First-principles data

Calculations on Pt₅AgCu₃Al₃ (P2/m) with PBEsol yield a lattice parameter a of 5.573 angstrom, a cell parameter along the b axis of 3.563 angstrom, a unit-cell parameter c of 8.745 angstrom, a D_calc of 13.58 g/cm3, a mean nearest-neighbour distance of 2.622 angstrom and a β (conventional cell) of 107.4 °.

Calculations on Pt₂TlS₃ (P3̄m1) (+1.5% isotropic strain within the (0001) plane) with PBE yield a lattice parameter a of 7.310 angstrom, a unit-cell parameter c of 6.105 angstrom, a D_calc of 8.119 g/cm3, a mean nearest-neighbour distance of 2.495 angstrom, a shortest S–X distance (X in the first shell) of 2.366 angstrom and a maximum first-shell S–neighbour separation r_max of 2.434 angstrom.

Experimentally, H4Pb2CuO4Cl2 (P4mm) has a = 5.88, c = 5.5 Å (diffraction) and a density of 5.42 g/cm³ (diaboleite, single crystal, microbalance). Calculations on H4Pb2CuO4Cl2 (P4mm) with PBEsol yield a lattice parameter a of 5.823 angstrom, a unit-cell parameter c of 5.464 angstrom, a D_calc of 5.529 g/cm3, a mean nearest-neighbour distance of 1.503 angstrom, a shortest Cl–X distance (X in the first shell) of 2.246 angstrom and a maximum first-shell Cl–neighbour separation r_max of 2.517 angstrom.

Calculations on SiGeN₂O (P2₁) with r2SCAN yield a lattice parameter a of 5.360 angstrom, a cell parameter along the b axis of 4.982 angstrom, a unit-cell parameter c of 5.378 angstrom, a D_calc of 3.745 g/cm3, a mean nearest-neighbour distance of 1.692 angstrom and a β (conventional cell) of 116.7 °.